First-principles data

Task: estimate the SevenNet-l3i5 (machine-learned potential) result for ordered Hf0.5Ti0.5C in Pmmn (+1.5% biaxial strain in the (010) plane).
Answer: cell volume per atom 11.7 Å3/atom

Q: What does r2SCAN+rVV10 give for In7GaGeSe7 in P3m1?
A: The cell volume per atom is 28.4 Å3/atom.

Q: What does rev-vdW-DF2 give for arsenic(III) chloride (AsCl3) in P212121 (-3% uniaxial strain along [001])?
A: The cell volume per atom is 27.4 Å3/atom.

Task: estimate the DFT (PBEsol) result for Cu2ZnPbS4 in Pmn21.
Answer: cell volume per atom 20.2 Å3/atom

Q: What does Stillinger-Weber (force field) give for ordered Cd0.4Zn0.6S0.8Se0.2 in R3m?
A: The cell volume per atom is 22.4 Å3/atom.

Task: estimate the DFT (PBE) result for Ba3MnSb3 in Cmce.
Answer: cell volume per atom 39.0 Å3/atom

Q: What does PET-OMat-S+D3(BJ) (machine-learned potential) give for ordered Ge1.5Si1.5N4 in Imm2 (+3% biaxial strain in the (001) plane)?
A: The cell volume per atom is 9.5 Å3/atom.

Q: What does DFT-LDA give for ordered GeS0.25Se0.75 in Pm (+1% biaxial strain in the (001) plane)?
A: The cell volume per atom is 21.4 Å3/atom.

Q: What does r2SCAN meta-GGA give for ordered Hf0.25Zr0.25Ti0.5O2 in Cm (-2% uniaxial strain along [010])?
A: The cell volume per atom is 13.1 Å3/atom.

Task: estimate the PBE+D4 result for Mg5ZnS6 in Cmmm.
Answer: cell volume per atom 17.3 Å3/atom

Task: estimate the RPBE result for HfO2 in Pca21 (-2.4% biaxial strain in the (001) plane).
Answer: cell volume per atom 11.1 Å3/atom
Measurements on unstrained HfO2 (P21/c) find a volume of 11.53 Å³/atom (diffraction).

Task: estimate the PET-MAD-S 1.6+D3(BJ) (machine-learned potential) result for ordered In0.4Ga0.6N in C2 (-2% uniaxial strain along [010]).
Answer: cell volume per atom 12.7 Å3/atom

Q: What does rigid-ion Morse (force field) give for BaSrTi2O6 in Imm2 (+1.2% biaxial strain in the (010) plane) (remark: doubtful)?
A: The cell volume per atom is 12.6 Å3/atom.

Task: estimate the PET-MAD-S 1.6 (machine-learned potential) result for CdZn2S3 in R3 (+2% biaxial strain in the (0001) plane).
Answer: cell volume per atom 21.9 Å3/atom

Task: estimate the DFT-LDA result for Ti2ZrMoSi4 in Pm (+2.4% uniaxial strain along [100]).
Answer: cell volume per atom 14.8 Å3/atom

Q: What does DFT (PBE) give for Ni2GaAs in Pmn21?
A: The cell volume per atom is 13.8 Å3/atom.

Task: estimate the DFT (PBEsol) result for ZrSiO4 in C2 (remark: doubtful).
Answer: cell volume per atom 23.3 Å3/atom
As measured, ZrSiO4 (I41/amd) has a volume of 10.94 Å³/atom (diffraction).

Task: estimate the SevenNet-l3i5 (machine-learned potential) result for Cu2AlN2I in I-4m2.
Answer: cell volume per atom 13.8 Å3/atom

Q: What does DFT (PBEsol) give for kappa-Hf9W4S (+2% biaxial strain in the (0001) plane)?
A: The cell volume per atom is 19.8 Å3/atom.

Task: estimate the DFT (PBE) result for Hf4Mo2BN in P-3m1 (at 8 GPa).
Answer: cell volume per atom 15.4 Å3/atom

Task: estimate the DFT (PBE) result for TaMoN in P3m1.
Answer: cell volume per atom 13.0 Å3/atom
In experiments on TaMoN (P4/nmm), the volume is 12.34 Å³/atom (diffraction).

Q: What does PBE+D3 give for silicon diselenide (SiSe2) in C2?
A: The cell volume per atom is 31.0 Å3/atom.
Measurements on SiSe2 (Ibam) find a volume of 28.28 Å³/atom (diffraction).

Q: What does r2SCAN meta-GGA give for CrWN2 in Pmm2 (-2% uniaxial strain along [010])?
A: The cell volume per atom is 9.1 Å3/atom.

Task: estimate the non-SCC DFTB (tight binding) result for 2H-SiC in P63mc.
Answer: cell volume per atom 10.6 Å3/atom
Experimentally, it has a volume of 10.34 Å³/atom (diffraction).

Task: estimate the r2SCAN meta-GGA result for TaVC in P3m1.
Answer: cell volume per atom 12.4 Å3/atom

Task: estimate the SevenNet-l3i5 (machine-learned potential) result for Heusler MnNi2Sb in Fm-3m.
Answer: cell volume per atom 13.9 Å3/atom
In the lab, it shows a volume of 13.50 Å³/atom (diffraction).

Q: What does r2SCAN meta-GGA give for GeTi2O6 in C2?
A: The cell volume per atom is 16.5 Å3/atom.

Q: What does MACE-MPA-0 (machine-learned potential) give for ordered PbS0.5Te0.5 in Pmm2 (-1.5% biaxial strain in the (100) plane)?
A: The cell volume per atom is 32.0 Å3/atom.

Task: estimate the PBE+D3(BJ) result for NbW2ZrSe8 in P3m1.
Answer: cell volume per atom 21.2 Å3/atom

Q: What does SevenNet-l3i5+D3(BJ) (machine-learned potential) give for SnCdO2 in P21/m?
A: The cell volume per atom is 16.7 Å3/atom.

Q: What does DFT (PBEsol) give for cadmium osmate (Cd2Os2O7) in Fd-3m?
A: The cell volume per atom is 12.0 Å3/atom.

Task: estimate the r2SCAN meta-GGA result for NiAs-type magnesium telluride.
Answer: cell volume per atom 26.3 Å3/atom
Measurements on MgTe (P63mc) find a volume of 32.42 Å³/atom (diffraction).